Computed values

yttrium antimonide (space group P6_3/mmc) by r2SCAN+rVV10 => volume per atom 30.0 Å³ per atom; vs lab value: YSb (Fm-3m): volume = 29.28 Å³/atom (diffraction)
CrTcF6 (space group R-3) by r2SCAN+U => volume per atom 12.4 Å³ per atom
Cd2La4OsY2 (space group Immm) by r²SCAN => volume per atom 30.7 Å³ per atom
Sn3Sr (space group R-3m) by r²SCAN => volume per atom 29.7 Å³ per atom
AgAs2CuNa4 (space group C2/m) by r²SCAN => volume per atom 21.7 Å³ per atom
YAcSeS2 (space group Pnma) by r2SCAN+D4 => volume per atom 25.4 Å³ per atom
B2Co5Ti3 (space group P4/mbm) by r²SCAN => volume per atom 10.8 Å³ per atom; vs lab value: volume = 10.95 Å³/atom (diffraction)
GdLiO2 (space group P2_1/c) by HSE06 => volume per atom 11.5 Å³ per atom
Au2O2Sr (space group I4_1/amd) by r²SCAN => volume per atom 17.5 Å³ per atom
BaCuF4 (space group Cmc2_1) by r2SCAN+rVV10 => volume per atom 14.1 Å³ per atom; vs lab value: volume = 14.46 Å³/atom (diffraction)
Tl2CO3·H2O (space group C2) by r²SCAN => volume per atom 14.3 Å³ per atom
NbOsB (space group Pmma) by PBE => volume per atom 12.4 Å³ per atom
MgMn2O6Sb (space group P1) by r²SCAN => volume per atom 10.9 Å³ per atom
La2CoMnO6 (space group P21/c) by r²SCAN => volume per atom 11.7 Å³ per atom
HMn2O4 (space group Ima2) by r2SCAN+U => volume per atom 10.2 Å³ per atom
C2Cl3NS2 (space group P2_1/m) by r2SCAN+rVV10 => volume per atom 20.8 Å³ per atom; vs lab value: C2Cl3NS2 (P212121): volume = 20.87 Å³/atom (193 K, diffraction)
KGaO2 (space group Pna21) by PBE => volume per atom 16.0 Å³ per atom; vs lab value: KGaO2 (Pbca): volume = 15.07 Å³/atom (diffraction)
AsKSn (space group P6_3mc) by r²SCAN => volume per atom 31.7 Å³ per atom; vs lab value: volume = 31.21 Å³/atom (diffraction)
CrO3Ti (space group Ibca) by r2SCAN+U+rVV10 => volume per atom 10.4 Å³ per atom
CdO5SbTl3 (space group P-1) by r2SCAN+rVV10 => volume per atom 18.1 Å³ per atom
F6RbV (space group R-3), NSP calculation by r²SCAN => volume per atom 23.5 Å³ per atom
Si4SrThZn4 (space group P4/mmm) by r2SCAN+rVV10 => volume per atom 18.4 Å³ per atom
H2RbTl (space group Cmcm) by r²SCAN => volume per atom 24.4 Å³ per atom
Cu2GaMn (space group Fm-3m) by r²SCAN => volume per atom 12.9 Å³ per atom
Ni2O5Sr (space group P-1), NSP calculation by r2SCAN+rVV10 => volume per atom 11.9 Å³ per atom
PbAl2Sb2O7 (space group R32) by r²SCAN => volume per atom 16.3 Å³ per atom
N5Sc2Ta3 (space group P-6m2) by r²SCAN => volume per atom 10.7 Å³ per atom
calcium titanate (space group R-3) by r2SCAN+U => volume per atom 12.1 Å³ per atom; vs lab value: CaTiO3 (Pnma): volume = 11.18 Å³/atom (diffraction)
beryllium diphosphide (space group Pna2_1) by HSEsol => volume per atom 16.0 Å³ per atom
KSbZn (space group P6_3/mmc) by HSEsol => volume per atom 30.6 Å³ per atom; vs lab value: volume = 31.24 Å³/atom (diffraction)
AlCo7 (space group Im-3m) by r²SCAN => volume per atom 11.2 Å³ per atom
O5Te2Tm2Zr2 (space group I4/mmm) by r2SCAN+rVV10 => volume per atom 19.4 Å³ per atom